DFT-LDA run on beryllium chloride (BeCl₂) (#152) finished: me* = 0.39 m_e
PET-OMat-S+D3(BJ) (machine-learned potential) run on Al₂As₂InP (#119) finished: volume per atom = 23.6 Å³/atom
SCAN run on sodium yttrium sulfide (NaYS₂) (#166), at 2 GPa finished: volume per atom = 21.6 Å³/atom; vs experimental value: NaYS2 (R-3m) at ambient pressure: volume 22.49 Å³/atom (302 K, diffraction)
SevenNet-l3i5 (machine-learned potential) run on fcc palladium finished: longitudinal wave speed cL in a polycrystal = 4.554 km s⁻¹, transverse wave speed cT in a polycrystalline solid = 2.156 km s⁻¹, elastic Debye temperature θD = 289.9 K; vs experimental value: longitudinal speed of sound 4372 m/s (polycrystal, 293 K), transverse speed of sound 1900 m/s, or 1.9 km/s (fcc), Debye temperature 275 K (from elastic constants, elastic constants extrapolated to 0 K)
PBEsol+D3(BJ) run on 2H-tin disulfide finished: me* = 0.36 m_e
PET-OMAD-S (machine-learned potential) run on L10 NiCu (P4/mmm) (remark: without LO-TO splitting) finished: highest phonon wavenumber at q = 0 (without LO–TO splitting) = 286 cm^-1
r²SCAN run on CsK2P (Fm-3m) finished: me* = 0.21 m_e
vdW-DF-C09 run on MoP (P-6m2) finished: DOS within ~0.2 eV of EF = 0.385 states/eV per atom, mean magnitude of the group velocity on the Fermi surface = 6.272 10⁵ m/s